YInO₃ [R3c] by HSE06 hybrid DFT => theoretical band gap 4.24 eV; vs lab value: YInO3 (P63cm): band gap = 3.8 eV (powder, diffuse reflectance edge)
3C-SiC, +2.4% uniaxial strain along [110] by DFT (PBEsol) => theoretical band gap 1.01 eV; vs lab value: unstrained SiC (β (cubic, 3C), F-43m): band gap = 2.3 eV
wurtzite BeTe, +1.5% biaxial strain in the (0001) plane, other dimensions held by HSEsol => theoretical band gap 2.90 eV; vs lab value: unstrained BeTe (F-43m): band gap = 2.8 eV
Ge₃Si [R3m] by DFT-LDA => theoretical band gap 0.26 eV
TlGaTe₂, 2D sheet by HSE06@PBE => theoretical band gap 1.27 eV
Mg₄SnN₄ [P-43m] by DFT (PBE) => theoretical band gap 0.28 eV
ScN [F-43m], on the lattice of InN by B3LYP => theoretical band gap 3.99 eV; vs lab value: unstrained ScN (Fm-3m): band gap = 0.9 eV
La2YScO6 [Amm2] by revPBE => theoretical band gap 3.40 eV
MnSnSe₃ [R3], +2% uniaxial strain along [0001] by r2SCAN meta-GGA => theoretical band gap 0.00 eV
Li2Sb2O3Te3 [R3] by DFT (PBEsol) => theoretical band gap 0.00 eV
Sr₂AlTaO₆ [P4/mmm], -0.5% uniaxial strain along [100] by DFT (PBE) => theoretical band gap 1.11 eV
fluorite-type Al₂Cu, at 5 GPa by DFT (PBE) => theoretical band gap 0.00 eV; vs lab value: Al2Cu (Al2Cu type, I4/mcm) at ambient pressure: band gap = 0 eV (a metal, no gap)
L12 NbRu₃ [Pm-3m], at 7.5 GPa by DFT-LDA => theoretical band gap 0.00 eV; vs lab value: NbRu3 (phase not stated) at ambient pressure: band gap = 0 eV (a metal, no gap)
CsYF₄ [R-3m] by HSE06@PBE => theoretical band gap 9.05 eV
Si2GeSn [P-4m2], +0.75% biaxial strain in the (001) plane by HSE06 hybrid DFT => theoretical band gap 0.66 eV
ZrTiO₄ [Pnc2] by r2SCAN meta-GGA => theoretical band gap 3.59 eV; vs lab value: ZrTiO4 (alloy, Pbcn): band gap = 3.65 eV (diffuse reflectance at room temperature)
TaNb₂HfC₃ [R3m], on the lattice of TaNb2VC3 by DFT (PBEsol) => theoretical band gap 0.00 eV
ZrCrN₂ [P-3m1], on the lattice of ZrMoN2 by HSE06 hybrid DFT => theoretical band gap 0.00 eV
TiSiO4 [Cmmm], +1.5% biaxial strain in the (001) plane by B3LYP => theoretical band gap 2.98 eV
CTi₃O₈ [R3m] by HSEsol => theoretical band gap 4.39 eV
B1 AlSb by TPSS => theoretical band gap 0.00 eV; vs lab value: AlSb (F-43m): band gap = 1.6 eV (300 K)
KTaO₃ [Pm-3m], -3.6% biaxial strain in the (001) plane by DFT-LDA => theoretical band gap 2.18 eV; vs lab value: KTaO3 (Pm-3m): band gap = 3.6 eV (n-type)
SiO₂ [C2/c], -0.75% uniaxial strain along [100] by HSE06@PBE => theoretical band gap 7.65 eV; vs lab value: unstrained SiO2 (quartz, P3121): band gap = 9.0 eV (approximate)
GaVC₂ [P3m1], +3.6% biaxial strain in the (0001) plane by DFT-LDA => theoretical band gap 0.00 eV
Mg4SnGeSi2O12 [P1], +2% biaxial strain in the (100) plane by HSE06 hybrid DFT => theoretical band gap 4.53 eV
SnSiO₄ [C2], +1.2% biaxial strain in the (010) plane by HSE06@PBE => theoretical band gap 4.08 eV
SnTiO2Se [Pmm2] by revPBE (remark: doubtful: it relaxed to a cell whose proportions differ from the given one's by over 8%) => theoretical band gap 0.71 eV
PtIr₃ [P2/m] by DFT-LDA => theoretical band gap 0.00 eV
HfTa₂C₂Si [P3m1], +3% shear strain between [0001] and [1-100] by rev-vdW-DF2 => theoretical band gap 0.00 eV
LuInAsCl, 2D sheet by DFT (PBEsol) => theoretical band gap 1.57 eV
Mg₃HgF₈ [Pmmm] by HSE06@PBE => theoretical band gap 4.84 eV
CuCd₂GaS₄ [I-42m], -2.4% biaxial strain in the (100) plane by PBE+D3(BJ)+U => theoretical band gap 1.04 eV